DFT results

Within DFT (PBEsol), rhombohedral La$_{4}$CuAg$_{2}$Ga (R$\bar{3}$m) is found to have a volume per atom of 25 A^3/atom. rhombohedral YInF$_{6}$ (R$\bar{3}$) was studied in r2SCAN meta-GGA, where its volume per atom equals 17 A^3/atom. monoclinic Zr$_{2}$N$_{2}$O (C2/m) (biaxial ε$_{∥}$ = +2%, (100) plane) was studied in r2SCAN meta-GGA, where its volume per atom equals 12 A^3/atom. rhombohedral WMo$_{2}$Ni (R$\bar{3}$m) was studied in DFT (PBEsol), where its volume per atom equals 14 A^3/atom. Within MACE-MPA-0 (machine-learned potential), cubic Ca$_{2}$RuBiO$_{6}$ (Fm$\bar{3}$m) is found to have a volume per atom of 15 A^3/atom. Within r²SCAN+rVV10, tetragonal Y$_{5}$NiSe$_{4}$ (I4/m) (biaxial ε$_{∥}$ = +1.6%, (001) plane) is found to have a volume per atom of 24 A^3/atom. Within DFT (PBEsol), tetragonal FeCu$_{12}$In$_{3}$ (P4/mmm) is found to have a volume per atom of 13 A^3/atom. Within DFT-LDA, rhombohedral CTe$_{2}$ (carbon ditelluride) (R$\bar{3}$m) is found to have a volume per atom of 30 A^3/atom. Within MACE-MPA-0 (machine-learned potential), orthorhombic Ti$_{3}$NiGe$_{2}$Si$_{2}$ (Pmm2) is found to have a volume per atom of 15 A^3/atom. pyrochlore lanthanum zirconium oxide (biaxial ε$_{∥}$ = +2%, (001) plane) was studied in r2SCAN meta-GGA, where its volume per atom equals 15 A^3/atom. In the lab, unstrained La2Zr2O7 (Fd-3m) shows a volume of 14.35 Å³/atom (diffraction). tetragonal Mn$_{3}$Pd$_{4}$In (I4/mmm) was studied in DFT (PBEsol) (remark: not the ground state), where its volume per atom equals 15 A^3/atom. Within SevenNet-l3i5 (machine-learned potential), tetragonal ScPb$_{2}$TaO$_{6}$ (I4/m) is found to have a volume per atom of 14 A^3/atom. Within PET-OMat-S (machine-learned potential), orthorhombic Nb$_{5}$Ir$_{7}$ (Pmm2) is found to have a volume per atom of 16 A^3/atom. Within optB88-vdW, tetragonal TaIr$_{3}$Ga$_{2}$ (P4/mmm) (external pressure of 5 GPa) is found to have a volume per atom of 15 A^3/atom. cubic W$_{6}$NiGa (Pm$\bar{3}$) was studied in BEEF-vdW, where its volume per atom equals 15 A^3/atom. Within HSE06 hybrid DFT, monoclinic MgV$_{5}$O$_{12}$ (C2) (under uniaxial strain of +2% in the [100] direction) is found to have a volume per atom of 14 A^3/atom. Within DFT (PBEsol), HgMn3Se3Te (P3m1) (spins ferromagnetic) is found to have a volume per atom of 27 A^3/atom. Within EAM (force field), tetragonal Fe$_{5}$Co$_{2}$Pd (I$\bar{4}$m2) is found to have a volume per atom of 12 A^3/atom. orthorhombic CaV$_{4}$O$_{10}$ (Pmm2) (ferromagnetic order) was studied in DFT (PBEsol), where its volume per atom equals 13 A^3/atom. Within r2SCAN meta-GGA, WVPd4 (P4/mmm) is found to have a volume per atom of 15 A^3/atom. Hf3Mn2Ag (P4/mmm) (at 15 GPa) was studied in r2SCAN meta-GGA, where its volume per atom equals 16 A^3/atom. monoclinic Y$_{3}$Sc$_{3}$AsTe$_{5}$ (Cm) was studied in r2SCAN meta-GGA, where its volume per atom equals 27 A^3/atom. Within PET-MAD-S 1.6 (machine-learned potential), Chevrel-phase Mo$_{3}$Te$_{4}$ (under uniaxial strain of +1% in the [0001] direction) is found to have a volume per atom of 26 A^3/atom. In the lab, unstrained Mo3Te4 (R-3) shows a volume of 24.94 Å³/atom (293 K, diffraction). Within DFT (PBEsol), orthorhombic In$_{5}$BSb$_{6}$ (C222) is found to have a volume per atom of 31 A^3/atom. rhombohedral Sc$_{2}$Rh$_{4}$ZnPb (R$\bar{3}$m) was studied in PET-OMat-S (machine-learned potential), where its volume per atom equals 16 A^3/atom. Within DFT (PBEsol), orthorhombic MnFe$_{3}$Al$_{2}$ (Cmmm) (external pressure of 4 GPa) is found to have a volume per atom of 11 A^3/atom. Within MACE-MPA-0 (machine-learned potential), hexagonal MgCdZnSe$_{3}$ (P6$_{3}$mc) is found to have a volume per atom of 27 A^3/atom. Within r²SCAN+D4, monoclinic C$_{12}$H$_{10}$O$_{2}$ (P2$_{1}$/c) is found to have a volume per atom of 10 A^3/atom. As measured, it has a volume of 10.25 Å³/atom (150 K, diffraction). tetragonal ZrNb$_{2}$N (P4/nmm) was studied in HSE12s, where its volume per atom equals 15 A^3/atom. 1T-platinum disulphide was studied in r²SCAN+D3(BJ), where its volume per atom equals 19 A^3/atom. In the lab, it shows a volume of 18.26 Å³/atom (diffraction). rhombohedral COS (carbonyl sulphide) (R3m) (external pressure of 3 GPa) was studied in DFT-LDA, where its volume per atom equals 15 A^3/atom. orthorhombic SrHgGeSe$_{4}$ (Ama2) was studied in DFT (PBEsol), where its volume per atom equals 27 A^3/atom. In the lab, it shows a volume of 27.61 Å³/atom (293 K, diffraction).